Eu3GaP3 (Cmce): calculated and measured properties

Volume. Calculations give 26.13 Å³/atom with PBE+U and 24.26 Å³/atom with r2SCAN+rVV10. Experiment gives 25.75 Å³/atom (diffraction).